Computed values

formula; space group; case; functional; remark; result; expt.
CdHgZn₂S₄; #156; +3% biaxial strain parallel to (0001); r2SCAN meta-GGA; -; volume 23 Å³ per atom; -
CrBC; P-6m2; -; PET-OMat-S (machine-learned potential); without LO-TO splitting; highest zone-center phonon frequency 1077 cm⁻¹; -
Co22InB6; Fm-3m; -; DFT (PBE); -; net magnetic moment 0.9 μB per atom; -
SiGe; #166; -; GW (G₀W₀@PBE); -; calculated smallest direct gap 1.100 eV; -
ZrHfO4; I-4m2; -; DFT (PBE); -; static dielectric constant 15; Hf0.5Zr0.5O2 (alloy, mixed orthorhombic/tetragonal): static permittivity = 61 (298 K, 10 nm ALD film, oxygen-deficient (0.1 s ozone dose), 1 kHz, zero bias, small-signal capacitance)
Hf₂Si₃C₄Ge; #160; +3% biaxial strain parallel to (0001); rev-vdW-DF2; -; strain normal to the (0001) plane -1.487 %; -
MoW₃Se₈; -; two-dimensional structure; DFT (PBE); -; ionization potential 5.1 eV; -
wurtzite cadmium telluride; -; -; DFT (PBE); -; "shear modulus (Hill average) 12.82 GPa; Young's modulus (Hill average) 34.33 GPa; elastic constant C11 53.57 GPa; elastic constant C12 28.93 GPa; elastic constant C13 22.99 GPa"; "CdTe (F-43m): shear modulus = 14.2 GPa; CdTe (zincblende, F-43m): Young's modulus = 37 GPa"
Ta₄Co₇Cu; #12; -; SCAN; -; density of states within about 0.4 eV of the Fermi level 1.173 states/eV per atom; -
MgY4ScRh2; R-3m; -; DFT (PBE); -; "density 5.586 g/cm³; mean distance to the nearest neighbour 3.051 Å; lattice constant a 5.031 Å; lattice constant c 25.66 Å; mean distance from the Rh site to its 14 nearest neighbours 3.338 Å"; -
Bi₄Se₃Te₃; #6; +0.5% biaxial strain parallel to (001); PBE+D3(BJ); -; volume 31 Å³ per atom; -
Al₂Cu; #139; -1% [100] uniaxial strain; EAM (force field); -; "energy relative to the unstrained cell 0.881 meV/atom; uniaxial stress, positive in tension -2.131 GPa"; -
CuPt-ordered In₂PAs; #160; -; optB88-vdW; -; volume 28 Å³ per atom; -
Ge₅Si₉; #5; +1.6% equibiaxial strain in (001), other strain components zero; GFN1-xTB (tight binding); -; "hole mass (harmonic mean over directions) 0.254 m_e; energy relative to the unstrained cell 6.373 meV/atom; mean in-plane stress, positive in tension 2.668 GPa"; -
AgAsO₃; #160; -; GW (G₀W₀@PBE); -; calculated smallest direct gap 2.474 eV; -
MoSSe; #156; -; DFT-LDA; doubtful: it includes the strain energy of another functional's geometry; energy relative to the P-6m2 order -2.633 meV/atom; -
Sr₂TiNbO₆; #123; [110]–[001] shear strain: +2.25%; DFT (PBE); -; density of states within about 0.2 eV of the Fermi level 0.212 states/eV per atom; -
Cs2TeI6; Fm-3m; +3.6% shear strain between [110] and [001]; PBE0@PBE; -; calculated band gap 2.4 eV; unstrained Cs2TeI6 (Fm-3m): optical gap = 1.59 eV (approximate, UV-visible diffuse reflectance)
Lu2CoMnO6; P21/c; -; PBE+U; -; formation energy -2.9 eV per atom; -
α-BeCl2; Ibam; -2% biaxial strain in the (100) plane; rVV10; -; mean electron effective mass 0.61 electron masses; -
phenacite-type germanium nitride; -; relaxed from P63/m; DFT (PBEsol); without LO-TO splitting; highest zone-center phonon frequency 890 cm⁻¹; Ge3N4 (Fd-3m): highest zone-centre phonon = 854 cm⁻¹ (polycrystal, Raman)
CuBiCl₄; #65; -; r2SCAN meta-GGA; -; mean electron effective mass 1.01 electron masses; -
PtNi3; C2/m; no spin; RPBE; doubtful; density of states within about 0.4 eV of the Fermi level 2.064 states/eV per atom; -
LiNiOS; #160; at 8 gigapascals; DFT (PBEsol); -; volume 10 Å³ per atom; -